r2SCAN meta-GGA gives MgBi2O6 [P-31m] a mean atomic volume of 13 Å³ per atom.
r2SCAN meta-GGA gives MgZn5 [P-62m] (lattice fixed to that of AuZn5) a DOS near EF (about ±0.2 eV) of 0.231 states/eV per atom.
SevenNet-l3i5 (machine-learned potential) predicts that Zr3NbIn2C2 [P3m1] has a mean atomic volume of 18 Å³ per atom.
DFT-LDA predicts that Y3Co7Ni2 [R-3m] has a magnetic moment per atom of 0.5 μ_B/atom.
rev-vdW-DF2 gives HoSCl [Pmmn] a lattice parameter along the a axis of 4.015 Å, a b-axis lattice constant of 5.327 Å, a c-axis length of 7.340 Å, a density ρ of 4.917 g cm⁻³, an average nearest-neighbour interatomic distance of 2.671 Å and a shortest S nearest-neighbour distance of 2.705 Å.
DFT-LDA gives ScCoC2 [P4/nmm] a computed electronic band gap of 0.0 eV.
PBEsol+D3(BJ) gives Mg2Hg3S4Se [Imm2] (remark: doubtful: it includes the strain energy of another functional's geometry) a formation energy per atom of -0.7 eV/atom.
HSE06 hybrid DFT gives SnGe3Se3Te [Amm2] (under biaxial strain of +2% in the (100) plane) a computed electronic band gap of 0.4 eV.
r2SCAN meta-GGA gives GeO2 (germania) [Ama2] a mean atomic volume of 16 Å³ per atom. Experiment gives GeO2 (P42/mnm) a volume of 9.23 Å³/atom (diffraction).
HSE06 hybrid DFT predicts that ilmenite-type zinc metagermanate [R-3] ([1-100]–[0001] shear strain: +4.5%) has an average electron effective mass of 0.27 m_e.
r2SCAN meta-GGA predicts that PtTl2F6 [P-3m1] has a lattice parameter along the a axis of 5.956 Å, a c-axis length of 4.733 Å, a density ρ of 8.198 g cm⁻³, an average nearest-neighbour interatomic distance of 2.169 Å and a longest Tl–neighbour distance in the first coordination sphere of 3.033 Å.
MS2 gives GaAlPAs [P3m1] (under biaxial strain of +3% in the (0001) plane) an average electron effective mass of 0.11 m_e.
DFT-LDA gives C15 UIr2 a magnetic moment per atom of 0.3 μ_B/atom.
HSE06 hybrid DFT gives GeSe3 [P21/m] (under biaxial strain of -0.8% in the (001) plane) (remark: doubtful) a computed min. direct gap of 0.512 eV.
PET-OMAD-S (machine-learned potential) predicts that WNb2MoAs4 [Pmm2] has a lowest ω_opt(Γ) (< 0 if imaginary) of 63.96 cm^-1.
rSCAN gives CrRh2Sn [I4/mmm] a magnetic moment per atom of 0.0 μ_B/atom.
r2SCAN meta-GGA gives Co3Ga2In2 [R-3m] (+1.5% biaxial strain in (10-10), no Poisson relaxation) an average nearest-neighbour interatomic distance of 2.468 Å, a shortest In nearest-neighbour distance of 2.572 Å and a longest In–neighbour distance in the first coordination sphere of 3.202 Å.
r2SCAN meta-GGA gives LaLuAsBi [R3m] a mean atomic volume of 30 Å³ per atom.
SevenNet-0 (machine-learned potential) gives NbWMo4 [Cmmm] (remark: without LO-TO splitting) a top zone-centre optical mode of 196 cm^-1.
CHGNet 0.3.0 (machine-learned potential) predicts that BaVAs2O8 [C2/m] (+1% biaxial strain in the (001) plane) has a mean atomic volume of 15 Å³ per atom. When unstrained BaVAs2O8 (P21/c) is measured, the volume is 13.99 Å³/atom (diffraction).
r2SCAN meta-GGA predicts that Tl2TeO2F4 [I4/m] has a formation energy per atom of -1.8 eV/atom.
DFT-LDA predicts that HfW2Se8 [P-3m1] (remark: doubtful: it includes the strain energy of another functional's geometry) has a formation energy per atom of -0.1 eV/atom.
r2SCAN meta-GGA gives PbGe4 [R-3m] (lattice fixed to that of SnGe4) a DOS near EF (about ±0.2 eV) of 0.209 states/eV per atom.
r2SCAN meta-GGA gives Hf6MoCu [Pmmm] (lattice fixed to that of Ti6MoCu) an average nearest-neighbour interatomic distance of 2.712 Å and an avg. 1NN shell distance (Hf site) of 2.925 Å.
WC gives TiTaAl [P63/mmc] an elastic modulus C33 of 339.9 GPa, an elastic modulus C44 of 71.46 GPa, a ν (Hill average) of 0.262, a polycrystalline longitudinal sound velocity of 5.632 km s⁻¹, a polycrystalline transverse sound velocity of 3.199 km s⁻¹ and a Debye temperature (elastic) of 416.5 K.
DFT (PBEsol) gives PbZrS3 [Pm-3m] a formation energy per atom of -0.9 eV/atom.
HISS gives rhombohedral BFO (+2% biaxial strain in (11-20), no Poisson relaxation) (remark: doubtful) a reciprocal of the direction-averaged inverse hole effective mass of 2.437 m_e.
MACE-MPA-0 (machine-learned potential) gives CaLaAu2Pb2 [P-3m1] a mean atomic volume of 26 Å³ per atom.
RPA@r2SCAN gives W2ZnC [R-3m] a formation energy per atom of 0.2 eV/atom.
rSCAN gives HgGa2Te2Se2 [P1] (remark: doubtful: it includes the strain energy of another functional's geometry) a formation energy per atom of -0.5 eV/atom.
r2SCAN+D3(BJ) predicts that 3R-molybdenum disulphide ([1-100]–[0001] shear strain: +1.5%) (remark: doubtful) has an average electron effective mass of 0.67 m_e. When MoS2 (P63/mmc) is measured, the electron mass is 0.85 m_e (approximate, electron-doped surface layer, density of order 1e13 cm-2, ARPES).
optB86b-vdW gives C2HgN2Se2 [P21/c] a computed min. direct gap of 2.269 eV.